DFT results

We ran DFT (PBEsol) on a (100) film of YMnFeGe2 (about 8 Å thick, with Cr for the outermost Mn) and found that its average nearest-neighbor distance is 2.468 Å, its thickness between the outermost atoms is 6.192 Å and its distance from a substituent to the closest unsubstituted atom of the slab is 2.401 Å.
When Ti4Fe(100) (I4/m, tetragonal) (10.6-Å-thick slab) is calculated with DFT (PBEsol), the density of electronic states g(E) within roughly 0.2 eV on either side of the Fermi level is 1.301 states/eV per atom.
We ran PBEsol+SOC on an In-for-Be substitution in wurtzite beryllium oxide (1/18 substitution) (remark: doubtful: the moment doesn't fit the electron count, so bands are partly filled on this k-mesh) and found that its total spin magnetic moment of the cell is 0.663 μ_B, its largest atomic spin magnetic moment is 0.187 μ_B and its max. abs. orbital moment on a single atom is 0.000 μ_B.
When a neutral Ga-on-Al antisite in PdGa4Al (I4/mcm) (24-atom cell, from the pure elements) is calculated with HSE06 hybrid DFT (remark: doubtful: it includes the strain energy of another functional's geometry), the defect formation energy is 0.22 eV.
We ran r2SCAN+D3(BJ) on the (110) surface of LaNbO4 (Cmc21) (7.6 Å film) and found that its VBM depth below vacuum is 6.02 eV.
When BaCuSeF(100) (P4/nmm, tetragonal) (4.2-Å-thick slab) is calculated with DFT-LDA, the EA is 2.67 eV.
We ran PET-OMat-S+D3(BJ) (machine-learned potential) on HgPtCl6 (C2/m, monoclinic) and found that its enthalpy of formation is -0.74 eV/atom.
We ran HSE06 hybrid DFT on SrLaBiZrO6 (R3, rhombohedral) and found that its mean atomic volume is 16.0 A^3/atom.
When Cs4Li4SeS3 (Cm, monoclinic) is calculated with r2SCAN meta-GGA, the electron band mass is 0.37 m_e.
When a Ge-for-Ga substitution (site 2 of 2) in In3Ga2Al3N8 (Cmm2, orthorhombic) (1/4 substitution) is calculated with r2SCAN meta-GGA, the lattice parameter a is 6.554 Å, the b lattice parameter is 6.586 Å, the cell parameter along the c axis is 9.277 Å, the average bond length at the dopant site (4 nearest neighbors) is 1.893 Å and the change in cell volume per atom is 0.494 %.
We ran DFT (PBEsol) on ordered In0.6Al0.4As (C2/m, monoclinic) and found that its enthalpy of formation is -0.12 eV/atom.
We ran DFT-LDA on chalcopyrite silver gallium selenide and found that its mean atomic volume is 23.9 A^3/atom. When it is measured, the volume is 24.26 Å³/atom (diffraction).
We ran r2SCAN meta-GGA on the (010) surface of HgZn3STe3 (Amm2) (21.2 Å film) and found that its surface formation energy is 0.34 J m-2.
When Cu7GaAl4(001) (P-1, triclinic) (12.6-Å-thick slab) is calculated with HSE06 hybrid DFT, the density of electronic states g(E) within roughly 0.2 eV on either side of the Fermi level is 0.254 states/eV per atom.
When L12 AuCu3(311) (Pm-3m, cubic) (5.6-Å-thick slab) is calculated with r2SCAN meta-GGA, the average nearest-neighbor distance is 2.522 Å, the film thickness (nucleus to nucleus) is 4.376 Å and the smallest interatomic separation is 2.469 Å.
When Zr2NbCN2 (I4/mmm, tetragonal) is calculated with r2SCAN+rVV10, the density of electronic states g(E) within roughly 0.2 eV on either side of the Fermi level is 0.292 states/eV per atom.
When Hf2ZrC3(100) (I4/mmm, tetragonal) (9.8-Å-thick slab) is calculated with HSE06 hybrid DFT, the E_vac − E_F is 3.31 eV.
We ran HSE03 on the (0001) surface of Y2Pt6P (R-3m) (22.7 Å film) (remark: doubtful: it includes the strain energy of another functional's geometry) and found that its surface formation energy is 0.97 J m-2.
We ran r2SCAN+rVV10 on a K-for-Sc substitution in wolframite-type scandium niobate (P2/c, monoclinic) (1/8 substitution) and found that its total spin magnetic moment of the cell is 2 μ_B and its largest atomic spin magnetic moment is 0.500 μ_B.
When KCu4S3 (P4/mmm) is calculated with HSE06 hybrid DFT, the density of electronic states g(E) within roughly 0.4 eV on either side of the Fermi level is 0.337 states/eV per atom.
When Ti5WZn2(100) (I4/mmm, tetragonal) (4.5-Å-thick slab) is calculated with HSE06 hybrid DFT, the calculated energy gap is 0.00 eV.
When Pt3Al(311) (Pm-3m, cubic) (3.5-Å-thick slab) is calculated with HISS, the calculated energy gap is 0.00 eV.
When an In-for-Mg substitution (10-fold site) in SrMg5Zn2 (Immm, orthorhombic) (1/15 substitution) is calculated with HSE06 hybrid DFT, the substitution energy is -0.46 eV.
We ran r2SCAN meta-GGA on CsRbH2Cl4 (I422, tetragonal) (remark: doubtful) and found that its reciprocal of the direction-averaged inverse hole effective mass is 1.556 m_e.
We ran r2SCAN+D4 on a Te-for-I substitution in PoSbI (C2/m, monoclinic) (1/12 substitution) (remark: doubtful: it includes the strain energy of another functional's geometry) and found that its substitution energy is 1.39 eV.
When a neutral Nb vacancy (12-fold site) in Nb4Ru5Ir (P-1) (30-atom cell) is calculated with BEEF-vdW, the density of electronic states g(E) within roughly 0.4 eV on either side of the Fermi level is 0.753 states/eV per atom.
When a neutral Se vacancy (site 2 of 2) in MgCdSe2 (Pmc21) (32-atom cell, from the pure elements) is calculated with DFT (PBEsol), the defect formation energy is 3.04 eV.
We ran AM05 on germanium (I4/mmm, tetragonal) and found that its mean atomic volume is 18.2 A^3/atom. In the lab, Ge (Fd-3m) shows a volume of 22.64 Å³/atom (298 K, diffraction).
We ran HSE06 hybrid DFT on Ca substituting for Sc in LiSc2RuO6 (P21/c) (1 in 8) (remark: not the ground state) and found that its substitution energy is 3.86 eV.
We ran r2SCAN+rVV10 on neutral antisite Ni on the Cu sublattice (next to 12 Cu and 1 Ni) in NiAg2Cu4 (I4mm, tetragonal) (35 atoms per supercell, pure elements as reference) (remark: doubtful: it includes the strain energy of another functional's geometry) and found that its defect formation energy is 0.15 eV.
We ran HSE06 hybrid DFT on a Tl-for-Al substitution in La5Ag4Al (P4/mmm, tetragonal) (1/4 substitution) and found that its density of electronic states g(E) within roughly 0.4 eV on either side of the Fermi level is 0.782 states/eV per atom.
We ran HSE12s+SOC on a Ta-for-Zr substitution (next to 2 Ni and 10 Si) in Zr2NiSi3 (Fmmm, orthorhombic) (1/8 substitution) and found that its density of electronic states g(E) within roughly 0.4 eV on either side of the Fermi level is 0.220 states/eV per atom.